Computed values

We ran optB86b-vdW on ordered PbSe0.5Te0.5 (Pmm2) and found that its volume is 32 Å³ per atom. When La2Sc3P4As (Imm2) is calculated with CHGNet 0.3.0 (machine-learned potential), the volume is 23 Å³ per atom. We ran optB88-vdW on BaNb2O6 (C2/m) (-2.4% [001] uniaxial strain) and found that its volume is 16 Å³ per atom. In experiments on unstrained BaNb2O6 (P21/c), the volume is 13.86 Å³/atom (diffraction). When SrMg4Sc (F-43m) (+0.8% [110] uniaxial strain) is calculated with DFT-r2SCAN, the volume is 27 Å³ per atom.